First-principles data

BeMnO2 [Pca2_1, No. 29] by PBEsol+DMFT at 600 K, paramagnetic => largest instantaneous local moment along one axis by DMFT 4.83 μB, paramagnet's largest lasting local moment along one axis by DMFT 4.81 μB, gap of the paramagnet by DMFT 4.0 eV
Cu3VO6 [Cmc21] by PBEsol+DMFT at 600 K, paramagnetic => largest instantaneous local moment along one axis by DMFT 0.95 μB, paramagnet's largest lasting local moment along one axis by DMFT 0.83 μB
rhombohedral LaNiO3 by r2SCAN+DMFT at 600 K, paramagnetic => largest instantaneous local moment along one axis by DMFT 1.33 μB, paramagnet's largest lasting local moment along one axis by DMFT 0.50 μB, gap of the paramagnet by DMFT 0.0 eV; vs measured: band gap 0 eV (a metal, no gap)
SnVO4 [Cmmm, No. 65] by PBEsol+DMFT at 600 K, paramagnetic => largest instantaneous local moment along one axis by DMFT 1.53 μB, paramagnet's largest lasting local moment along one axis by DMFT 1.01 μB, gap of the paramagnet by DMFT 0.7 eV